Simulation summary

## ordered Ge0.875Si0.125 (Cm)
DFT-r2SCAN results
remark: without LO-TO splitting
maximum zone-center phonon frequency (no LO-TO splitting): 392 cm^-1

## ordered CdS0.25Se0.75 (Cm)
DFT-r2SCAN results
computed minimum direct energy gap: 1.171 eV

## LaIr2SiAs (I4mm)
MS-PBEl results
average volume per atom: 18 Å³/atom

## CaBr2 (Fm-3m)
r²SCAN+D3(BJ)-ATM results
average high-frequency dielectric constant: 3.370
directionally averaged long-wavelength refractive index: 1.836
birefringence n_∥ − n_⊥ relative to the optic axis: 0.000

## NbSn3Se8 (P2/m)
rVV10 results
E_f: -0.4 eV per atom

## SnCo3Ge2 (P6/mmm)
DFT-HSE06 results
remark: without LO-TO splitting
maximum zone-center phonon frequency (no LO-TO splitting): 338 cm^-1

## Cu3Au-type Pt3In, +1.5% strain applied along the [111] axis
DFT-r2SCAN results
remark: without LO-TO splitting
maximum zone-center phonon frequency (no LO-TO splitting): 180 cm^-1

## ordered AgGaSe1.5Te0.5 (C2)
SCAN0 results
computed E_gap: 2.1 eV

## Ru3As2 (P-3m1)
DFT-PBEsol results
E_f: -0.1 eV per atom

## ordered Al2As0.5Sb0.5Bi (P2/m)
DFT-HSE06 results
E_f: 0.0 eV per atom

## Ni3InSn2 (P6/mmm)
SevenNet-l3i5 (machine-learned potential) results
elastic stiffness c44: 33.54 GPa
ν (Hill average): 0.356
polycrystalline P-wave velocity: 4.339 km/s
polycrystalline transverse sound velocity: 2.049 km/s
Debye temperature derived from elastic moduli: 264.1 K

## ordered In0.5Ga0.5Bi (P-4m2)
DFT-PBEsol results
remark: without LO-TO splitting
maximum zone-center phonon frequency (no LO-TO splitting): 173 cm^-1

## BeO (I4/m), +1.5% biaxial strain in the (001) plane
r²SCAN50 results
computed E_gap: 11.4 eV
experimental value: unstrained BeO (P63mc): band gap 10.6 eV

## scheelite-type LuVO4 (I41/a), +1.2% biaxial strain in the (110) plane
DFT-PBEsol results
remark: without LO-TO splitting
maximum zone-center phonon frequency (no LO-TO splitting): 828 cm^-1
experimental value: unstrained LuVO4 (I41/a): highest zone-centre phonon 830 cm⁻¹ (Raman)

## Ba2CaSbBr2Cl (P4/mmm)
MS1 results
E_f: -1.9 eV per atom

## BaSrTe2 (R-3m), -1.5% uniaxial strain along [11-20]
DFT-HSE06 results
average volume per atom: 40 Å³/atom

## HfZr2Se6 (R-3)
HSE06+D3(BJ) results
E_f: -1.5 eV per atom

## ordered TiS0.5Se0.5Te (P3m1), -2.4% isotropic strain within the (0001) plane
rVV10 results
min. optical phonon freq. at Γ (imag. as negative): 22.77 cm^-1

## YCd (R-3m)
PET-MAD-S 1.6 (machine-learned potential) results
average volume per atom: 26 Å³/atom
experimental value: YCd (Pm-3m): volume 25.72 Å³/atom (diffraction)

## NbCuNi6 (Cmmm), -1% isotropic strain within the (001) plane
DFT-PBEsol results
density of electronic states g(E) within roughly 0.2 eV on either side of the Fermi level: 1.038 states/eV per atom
total energy per atom referenced to zero strain: 2.512 meV atom⁻¹
average in-plane stress (tensile positive): -3.762 GPa

## Sr2RuRhGe2 (P-4m2)
revTPSS results
average volume per atom: 22 Å³/atom

## Mn2InC2 (Cmmm)
AM05 results
remark: not the ground state; doubtful: it includes the strain energy of another functional's geometry
E_f: 0.6 eV per atom

## LaPtSi3 (I4mm)
PET-OMAD-S (machine-learned potential) results
average volume per atom: 18 Å³/atom

## ordered Mg0.5Zn0.5O (C2/m), -2% strain applied along the [010] axis
DFT-r2SCAN results
a-axis length: 9.976 Å
unit cell dimension b: 2.938 Å
c lattice constant: 5.216 Å
ρ: 5.364 g/cm^3
average nearest-neighbor distance: 2.096 Å
minimum first-shell distance around Mg: 2.081 Å